Calculated properties

Within PET-OMat-S (machine-learned potential), LuCoC2 in P4/nmm is found to have a bulk modulus B_0 of 185 GPa. Within GGA-PBEsol, ordered Fe₃Al₀.₇₅Ga₀.₂₅ in Imm2 (spin-restricted) is found to have a cell length a of 4.983 Å, a length of lattice vector b of 7.996 Å, a c of 8.636 Å, a ρ_calc of 7.922 g/cm3 and a mean nearest-neighbour (NN) spacing of 2.457 Å. Within r²SCAN, Ga₄SnTe₇ in Pc is found to have a ρ_calc of 5.177 g/cm3, a mean nearest-neighbour (NN) spacing of 2.647 Å, a cell length a of 8.272 Å, a length of lattice vector b of 7.323 Å, a c of 14.29 Å and a β (conventional cell) of 106.9 degrees. Within HSE, In₃NAs₂ in P3m1 (at 2 GPa) is found to have a theoretical band-gap energy of 0.00 eV. FeGeO₃ in Cmcm was studied in GGA-PBEsol, where its cell volume per atom equals 9.4 Å^3/atom. When FeGeO3 (C2/c) is measured, the volume is 11.36 Å³/atom (diffraction). Within MACE-MPA-0 (machine-learned potential), Al2Zr2Se3S3 in Pm is found to have a Voigt–Reuss–Hill shear modulus of 31.26 GPa, a Young's modulus E in the Hill approximation of 77.63 GPa, a Poisson's ratio from the Hill-averaged bulk and shear moduli of 0.242, a longitudinal acoustic velocity (polycrystalline average) of 4.553 km s⁻¹, a transverse elastic wave velocity in the polycrystal of 2.657 km s⁻¹ and a Debye temperature derived from elastic moduli of 316.2 K. Pt₂SrBaGe₆ in Amm2 was studied in PET-OMAD-S (machine-learned potential), where its formation energy equals -0.68 eV/atom. Within LDA, In₃Ag₃Y₃SrBa₂ in Imm2 (remark: doubtful: it includes the strain energy of another functional's geometry) is found to have a formation energy of -0.25 eV/atom. scheelite WSrO₄ in I4₁/a (uniaxial strain ε = -3% along [110]) was studied in GGA-PBEsol, where its theoretical band-gap energy equals 4.27 eV. Within TM, CoRbO₆I in P312 is found to have a theoretical band-gap energy of 0.00 eV. TaRu5CoAl5 in I-4m2 was studied in PET-OMat-S (machine-learned potential) (remark: without LO-TO splitting), where its highest optical phonon frequency at Γ equals 357 cm-1. Ir₂FeIn in Pm-3m was studied in PBEsol+DMFT, where its largest persistent d-electron local moment in the paramagnet equals 2.896 μB and its largest unscreened (instantaneous) d-shell local moment equals 3.060 μB. Within GGA-PBEsol, a free-standing 2D crystal of Sn₂GeSe₆ (biaxial strain ε_∥ = -1%) is found to have a theoretical lowest direct bandgap of 0.287 eV. Within LDA, FeHfCa₂O₆ in Fm-3m (lattice fixed to that of Ba₂HfFeO₆) is found to have a net magnetization of 0.20 μB per atom. Ni₄Zr₃Ge₂Si₂ in Immm was studied in HSE, where its cell volume per atom equals 14.4 Å^3/atom. Within r²SCAN, Na2TlInCl4 in Imma is found to have a cell volume per atom of 27.1 Å^3/atom.